First-principles data

Task: estimate the DFT-LDA result for Zn3S2Se [Cm] (Cm site ordering).
Answer: volume 19.6 Å3/atom

In experiments on Ru (P63/mmc), a = 2.71 Å (surface lattice constant of (0001)) and the density is 12.2 g/cm³ (at STP).
Task: estimate the GGA-PBE result for hcp Ru [P63/mmc].
Answer: lattice parameter a 2.720 Å, lattice parameter c 4.295 Å, ρ 12.20 g/cm3, mean distance to the closest neighbouring atom 2.660 Å, distance from ruthenium to the closest atom in its first coordination shell 2.660 Å and maximum first-shell Ru–neighbour separation r_max 2.720 Å

Task: estimate the GGA-PBEsol result for ZnCoO2 [P3m1] (P3m1 atomic arrangement with 50% mixed pairs) (remark: doubtful).
Answer: electronic DOS in a window of about ±0.4 eV centered on the Fermi energy 0.510 states/eV per atom, spin polarisation in the vicinity of the Fermi level -84.80 % and total energy with respect to the P3m1 configuration with 33% unlike-atom pairs 8.983 meV per atom

Q: What does GGA-PBEsol give for LuLaO3 [P3m1] (+1.6% biaxial strain in (0001), no Poisson relaxation)?
A: The min. optical phonon freq. at Γ (imag. as negative) is 95.58 1/cm.

When Sb (R-3m) is measured, the bulk modulus is 42 GPa (298 K).
Q: What does GGA-PBE give for bcc Sb?
A: The B0 is 58 GPa.

In experiments on Ga4PAs3 (alloy, F-43m), the band gap is 1.72 eV (film, photoluminescence).
Q: What does r²SCAN give for Ga4PAs3 [Amm2] (+1.5% biaxial strain in the (001) plane)?
A: The calculated minimum direct band gap is 0.998 eV.

Q: What does GGA-PBEsol give for antiperovskite GaCr3N [Pm-3m]?
A: The volume is 10.8 Å3/atom.

Task: estimate the MACE-MPA-0 (machine-learned potential) result for NbRuBa2O6 [P4/mmm].
Answer: B0 155 GPa

Task: estimate the GGA-PBE result for VW3S7Se [P3m1] (biaxial ε∥ = -1%, (0001) plane).
Answer: electronic DOS in a window of about ±0.4 eV centered on the Fermi energy 0.171 states/eV per atom, spin polarisation in the vicinity of the Fermi level -24.62 % and maximum local spin moment 0.949 μ_B

Q: What does r²SCAN give for BiAlCa3Ba3O2 [P-4m2]?
A: The volume is 27.6 Å3/atom.

Q: What does PET-OMat-S (machine-learned potential) give for Sr2In3As3 [P4mm]?
A: The volume is 27.4 Å3/atom.

Q: What does GGA-PBE give for a sheet of GeSe2?
A: The mean distance to the closest neighbouring atom is 2.587 Å, the distance between the outermost atomic planes is 3.038 Å, the lattice parameter a is 3.628 Å and the average of the 6 shortest interatomic distances from the Ge site is 2.587 Å.

Task: estimate the GGA-PBE result for PbGe [F-43m].
Answer: volume 33.2 Å3/atom

Q: What does GGA-PBE give for CuNi [P-6m2] (remark: doubtful)?
A: The magnetic moment is 0.00 μB per atom.

Q: What does GGA-PBEsol give for AlAg [P-6m2] (+2.4% biaxial strain in (0001), no Poisson relaxation) (remark: without LO-TO splitting)?
A: The top zone-centre optical mode is 243 1/cm.

Q: What does DFT-LDA give for SnPbSe2 [R-3m] (at 4 GPa)?
A: The calculated energy gap is 0.00 eV.

Experiment gives unstrained ZnS (P63mc) a hole mass of 0.49 m_e (in the basal plane, top).
Task: estimate the GGA-PBEsol result for wurtzite ZnS [P63mc] (+0.75% biaxial strain in the (10-10) plane).
Answer: harmonic mean of the directional hole effective masses 0.451 m₀, strain energy per atom 0.766 meV per atom and average of the two in-plane principal stresses (tension taken as positive) 1.031 GPa

Task: estimate the GGA-PBEsol result for ordered AgScTe0.5Se1.5 [Fmm2] (fixed Ag2In2TeSe3 cell).
Answer: Hill shear modulus 7.50 GPa, modulus of elasticity (Hill average) 21.36 GPa, VRH Poisson's ratio 0.424, polycrystalline longitudinal sound velocity 3.424 km s⁻¹ and polycrystalline transverse sound velocity 1.242 km s⁻¹

Q: What does GGA-PBE give for SnNaP [P6_3mc]?
A: The volume is 26.2 Å3/atom.

Task: estimate the GGA-PBEsol result for AlSc5N6 [C2/m].
Answer: min. optical phonon freq. at Γ (imag. as negative) 177.9 1/cm

Task: estimate the DFT-LDA result for AlGa2PAs2 [P3m1].
Answer: heat of formation -0.42 eV atom⁻¹

Task: estimate the r²SCAN result for Fe2BiLaO6 [R3] (ferromagnetic).
Answer: lattice parameter a 5.604 Å, lattice parameter c 13.69 Å, ρ 7.430 g/cm3 and mean distance to the closest neighbouring atom 2.049 Å

Task: estimate the MACE-MPA-0 (machine-learned potential) result for ordered Ta0.5Nb0.5N [P3m1].
Answer: min. optical phonon freq. at Γ (imag. as negative) 94.00 1/cm

Task: estimate the GGA-PBE result for GeSi3 [P3m1].
Answer: harmonic mean of the directional hole effective masses 0.193 m₀